First-principles data

PBEsol run on AuPS4 (I-4) finished: theoretical largest spacing between adjacent energy levels near the Fermi level = 0.972 eV, theoretical E_gap (HOMO-LUMO) = 0.000 eV
GFN1-xTB (tight binding) run on WS2 (P63/mmc), under -1.5% of biaxial strain in the (0001) plane finished: theoretical largest spacing between adjacent energy levels near the Fermi level = 1.848 eV, theoretical E_gap (HOMO-LUMO) = 1.848 eV; vs observed: unstrained WS2 (P63/mmc): band gap 1.4 eV (bulk, indirect)
r²SCAN0 run on Al2NP (#156) finished: theoretical largest spacing between adjacent energy levels near the Fermi level = 1.162 eV, theoretical E_gap (HOMO-LUMO) = 1.162 eV
revPBE run on AlGa2As3 (#156), neutral Al_Ga (site 2 of 2), supercell size: 24 atoms finished: theoretical largest spacing between adjacent energy levels near the Fermi level = 0.886 eV, theoretical E_gap (HOMO-LUMO) = 0.886 eV
HSE06@PBE run on Zn3HgSe2Te2 (#25), neutral Zn_Hg, supercell size: 32 atoms finished: theoretical largest spacing between adjacent energy levels near the Fermi level = 1.243 eV, theoretical E_gap (HOMO-LUMO) = 1.243 eV
PBE0@PBE run on Ga8Se5S3 (Cm), neutral S interstitial, 32-atom cell finished: theoretical largest spacing between adjacent energy levels near the Fermi level = 2.321 eV, theoretical E_gap (HOMO-LUMO) = 2.321 eV
PBE run on Al2GaP2As (#156) finished: theoretical largest spacing between adjacent energy levels near the Fermi level = 1.389 eV, theoretical E_gap (HOMO-LUMO) = 1.389 eV
PBEsol+D3(BJ) run on SnGeO4 (Pnc2), neutral Ge-on-Sn antisite, 24-atom cell finished: theoretical largest spacing between adjacent energy levels near the Fermi level = 1.074 eV, theoretical E_gap (HOMO-LUMO) = 1.074 eV
revPBE run on CuPt-ordered InGaAs2 (R3m), neutral As vacancy (next to 3 Ga and 1 In), 28-atom cell finished: theoretical largest spacing between adjacent energy levels near the Fermi level = 0.390 eV, theoretical E_gap (HOMO-LUMO) = 0.000 eV; vs observed: Ga0.5In0.5As (alloy): band gap 0.8 eV (polycrystal, 100 K, direct, n = 5e16 to 2.5e18 cm-3, photoconductivity)
PBE0 run on ZnTe (#119), neutral Te_Zn, 32-atom supercell at -1% (001) epitaxial strain finished: theoretical largest spacing between adjacent energy levels near the Fermi level = 2.517 eV, theoretical E_gap (HOMO-LUMO) = 2.517 eV; vs observed: undoped ZnTe (zinc blende, F-43m): band gap 2.25 eV
PBEsol run on YLaO3 (#156), N_O (site 7 of 9), 11.1% N substitution (remark: doubtful: the moment doesn't fit the electron count, so bands are partly filled on this k-mesh) finished: theoretical largest spacing between adjacent energy levels near the Fermi level = 3.091 eV, theoretical E_gap (HOMO-LUMO) = 0.000 eV
PBEsol run on AlGaO3 (#2) finished: theoretical largest spacing between adjacent energy levels near the Fermi level = 3.144 eV, theoretical E_gap (HOMO-LUMO) = 3.144 eV; vs observed: AlGaO3 (alloy, R-3c): band gap 6.45 eV (film, XPS energy-loss onset)
HSE06 run on 3C-GeC, neutral Li_i, supercell size: 32 atoms finished: theoretical largest spacing between adjacent energy levels near the Fermi level = 2.217 eV, theoretical E_gap (HOMO-LUMO) = 0.000 eV
r²SCAN run on Nb2O5, neutral Vac_Nb (5-fold site) in a sheet, supercell size: 28 atoms (remark: doubtful) finished: theoretical largest spacing between adjacent energy levels near the Fermi level = 1.392 eV
PBE run on wurtzite BP (P63mc), Ge substituting for P, 1 in 18 finished: theoretical largest spacing between adjacent energy levels near the Fermi level = 0.798 eV, theoretical E_gap (HOMO-LUMO) = 0.000 eV; vs observed: undoped BP (adamantine, F-43m): band gap 2.0 eV (300 K)
HSE06 run on VTiO3 (#161), Pb_V, 25% Pb substitution (remark: not the ground state) finished: theoretical largest spacing between adjacent energy levels near the Fermi level = 1.131 eV, theoretical E_gap (HOMO-LUMO) = 1.131 eV, net spin magnetic moment per cell = 9 μ_B, max. atomic spin moment ms = 2.516 μ_B
LDA run on Mg2BaP2 (#164), Ag_Mg, substitution level 1/12 finished: theoretical largest spacing between adjacent energy levels near the Fermi level = 0.983 eV, theoretical E_gap (HOMO-LUMO) = 0.000 eV
HSE03 run on Mg2GeSiN4 (#7), neutral Vac_Mg (site 1 of 2), supercell size: 32 atoms finished: theoretical largest spacing between adjacent energy levels near the Fermi level = 3.285 eV, theoretical E_gap (HOMO-LUMO) = 0.061 eV, net spin magnetic moment per cell = 2 μ_B, max. atomic spin moment ms = 0.456 μ_B
PBE0@PBE run on α-cristobalite SiO2 (P41212) finished: theoretical largest spacing between adjacent energy levels near the Fermi level = 8.030 eV, theoretical E_gap (HOMO-LUMO) = 8.030 eV; vs observed: SiO2 (quartz, P3121): band gap 9.0 eV (approximate)
LDA run on NbTaY2O8 (#5), neutral Vac_O (site 1 of 4), supercell size: 24 atoms finished: theoretical largest spacing between adjacent energy levels near the Fermi level = 2.493 eV, theoretical E_gap (HOMO-LUMO) = 0.774 eV
r²SCAN+D3(BJ) run on AlGa3P4 (#1), Si_P (site 4 of 4), substitution level 1/16 finished: theoretical largest spacing between adjacent energy levels near the Fermi level = 1.700 eV, theoretical E_gap (HOMO-LUMO) = 0.000 eV
PBEsol+U run on Mo2CdCaO8 (#82), Nb_Mo (site 2 of 2), substitution level 1/4 finished: theoretical largest spacing between adjacent energy levels near the Fermi level = 2.412 eV, theoretical E_gap (HOMO-LUMO) = 0.000 eV
PBE+D3 run on Al4Cu3LiO8 (#5), Ge_Al (site 1 of 3), substitution level 1/8 finished: theoretical largest spacing between adjacent energy levels near the Fermi level = 0.822 eV, theoretical E_gap (HOMO-LUMO) = 0.000 eV
PBE0@PBE run on TlCl (#225), I_Cl, substitution level 1/16 finished: theoretical largest spacing between adjacent energy levels near the Fermi level = 3.936 eV, theoretical E_gap (HOMO-LUMO) = 3.936 eV; vs observed: undoped TlCl (Pm-3m): band gap 3.22 eV (indirect)